First-principles data

| crystal | symmetry | system | method | formation enthalpy [eV per atom] | measured |
|---|---|---|---|---|---|
| hexagonal CeRu3Si2 | P6/mmm | - | DFT-r2SCAN | -0.7 | - |
| Cs$_{2}$PtHg | Fm$\bar{3}$m | - | r²SCAN+rVV10 | 0.0 | - |
| zavaritskite (bismuth oxyfluoride) | - | - | rev-vdW-DF2 | -1.9 | - |
| KHSO4 | P212121 | - | r²SCAN+rVV10 | -1.7 | KHSO4 (Pbca): formation enthalpy -1160.6 kJ/mol (298.15 K) |
| La4OsBrCl3 | P-1 | - | HSEsol | -1.6 | - |
| NbOBr$_{2}$Cl | C2 | - | r²SCAN+rVV10 | -1.7 | - |
| rhombohedral Cs3RbSrCl6 | R-3c | - | r²SCAN+rVV10 | -2.5 | - |
| CaPd$_{8}$Al$_{4}$ | I4/mmm | - | DFT-PBE | -0.8 | - |
| CaNiF5 | C2/c | - | r²SCAN+U | -2.9 | - |
| BaMnAsF | P4/nmm | - | DFT-r2SCAN | -2.2 | - |
| HgMnF$_{6}$ | R$\bar{3}$ | - | DFT-PBE | -2.0 | - |
| SrCd2P2 | P-3m1 | - | r²SCANh | -0.8 | - |
| S$_{2}$O$_{3}$F$_{4}$ | P$\bar{1}$ | - | r²SCAN+D4 | -1.6 | - |
| L12 TiPd3 | Pm-3m | - | DFT-r2SCAN | -0.6 | TiPd3 (P63/mmc): formation enthalpy -260 kJ/mol (powder, direct synthesis calorimetry) |
| MnInO$_{3}$ (indium manganite) | Pnma | - | DFT-PBE | -1.5 | - |
| SrNiO3 | P63mc | - | DFT-PBE | -1.7 | - |
| ZrNb$_{3}$ | P4/nmm | - | DFT-r2SCAN | 0.0 | - |
| (NO)(SO$_{3}$Cl) | P2$_{1}$/c | - | r²SCAN+D4 | -0.7 | - |
| Be$_{2}$PN$_{3}$ | Imm2 | no spin | DFT-PBE | -1.0 | - |
| Sc3NiSi3 | C2/m | - | DFT-PBE | -0.9 | - |
| CsAlTi$_{2}$O$_{6}$ | C2/m | - | r²SCAN+rVV10 | -3.2 | - |
| Mg(OH)$_{2}$ (magnesium hydroxide) | Cmc2$_{1}$ | - | rev-vdW-DF2 | -1.8 | Mg(OH)2 (P-3m1): formation enthalpy -924.8 kJ/mol, or -1.917 eV/atom (298.15 K, assessed experimental reference value) |
| CaC2-type potassium superoxide | - | - | DFT-r2SCAN | -0.9 | formation enthalpy -284.9 kJ/mol (298.15 K) |
| V$_{3}$TeCl$_{4}$ | Cm | - | DFT-r2SCAN | -1.3 | - |
| Pb$_{2}$OF$_{2}$ | P4$_{2}$/nmc | - | DFT-PBE | -1.9 | - |
| BaSiOS$_{2}$ | P2$_{1}$2$_{1}$2$_{1}$ | - | r²SCAN+rVV10 | -2.2 | - |
| double perovskite NaLa$_{2}$OsO$_{6}$ | - | - | DFT-r2SCAN | -2.7 | - |
| Ca$_{4}$Cu$_{3}$Zn$_{5}$ | Pm | - | DFT-r2SCAN | -0.2 | - |
| AcZnNS | P6$_{3}$mc | - | r²SCAN+rVV10 | -1.3 | - |
| LaEuAs | I4/mmm | - | DFT-r2SCAN | -1.1 | - |
| K$_{2}$FeH$_{5}$ | Cm | - | DFT-r2SCAN | -0.1 | - |
| orthorhombic LiThFeH5 | Imm2 | - | DFT-r2SCAN | -0.4 | - |